We ran r2SCAN on rock-salt tantalum monocarbide (Fm-3m) and found that its V/N is 11 Å3/atom. When it is measured, the volume is 11.04 Å³/atom (diffraction).

When Ru3PtNiSi5 (P4mm) is calculated with PBE, the V/N is 13 Å3/atom.

We ran LAK on Al4P3Sb (Cm) and found that its V/N is 23 Å3/atom.

When InAs (indium(III) arsenide) is calculated with GFN1-xTB (tight binding), the V/N is 28 Å3/atom. As measured, it has a volume of 27.79 Å³/atom (diffraction).

When NbMo2C3 (P-62m) (P = 10 GPa) is calculated with PBEsol, the V/N is 10 Å3/atom.

When ZrSi3Ge4 (Cm) is calculated with r2SCAN, the V/N is 19 Å3/atom.

We ran PBE on PdNi3Ge2Si2 (Pm) (P = 7.5 GPa) and found that its V/N is 13 Å3/atom.

We ran PET-OMAD-S+D3(BJ) (machine-learned potential) on Cs2HF (R-3m) (uniaxial strain ε = +2.4% along [0001]) and found that its V/N is 27 Å3/atom.

When TiSn2S2Se4 (P3m1) (-1% uniaxial strain along [11-20]) is calculated with CHGNet 0.3.0+D3(BJ) (machine-learned potential), the V/N is 22 Å3/atom.

When Sc2Ge2Te5 (P-3m1) is calculated with LDA, the V/N is 27 Å3/atom.

We ran PBE on Tb12FeCoBi4 (Pm) and found that its V/N is 28 Å3/atom.

When Na2O (disodium oxide) (Pn-3m) is calculated with PBE, the V/N is 22 Å3/atom. Measurements on Na2O (Fm-3m) find a volume of 14.25 Å³/atom (diffraction).

When Pb3SnSeTe3 (P4/mmm) (uniaxial strain ε = +1% along [110]) is calculated with PBEsol, the V/N is 32 Å3/atom.

When SiO2 (silicon dioxide) (Fd-3m) (uniaxial strain ε = -1.2% along [111]) is calculated with LDA, the V/N is 17 Å3/atom. In the lab, unstrained SiO2 (Fd-3m) shows a volume of 15.04 Å³/atom (diffraction).

When MgV2O4 (I41/amd) (-0.5% biaxial strain in the (001) plane) is calculated with PBEsol, the V/N is 10 Å3/atom. In the lab, unstrained MgV2O4 (Fd-3m) shows a volume of 10.66 Å³/atom (diffraction).

We ran r2SCAN on InAlSb2 (P3m1) and found that its V/N is 32 Å3/atom.

When SnGeS2 (R-3m) is calculated with r2SCAN, the V/N is 22 Å3/atom.

We ran PET-OMAD-S (machine-learned potential) on PbCdTe2 (P3m1) and found that its V/N is 40 Å3/atom.

We ran PET-OMat-S (machine-learned potential) on CoAl (cobalt aluminide) (P2_13) and found that its V/N is 12 Å3/atom.

When SnGe (R-3m) is calculated with PBEsol, the V/N is 29 Å3/atom.

We ran vdW-DF-C09 on SbBP2 (P3m1) and found that its V/N is 18 Å3/atom.

We ran PBE on Co3PdSi4 (R3) and found that its V/N is 12 Å3/atom.

We ran LDA on Ge (Ia-3) and found that its V/N is 20 Å3/atom. Experiment gives Ge (Fd-3m) a volume of 22.64 Å³/atom (298 K, diffraction).

We ran PBE on Ca2AsF (P-3m1) and found that its V/N is 24 Å3/atom.